Computed values

Within revPBE, CeRh3 [Pm-3m] is found to have a V/N of 17.0 Å³ per atom. In experiments on it, the volume is 16.28 Å³/atom (diffraction).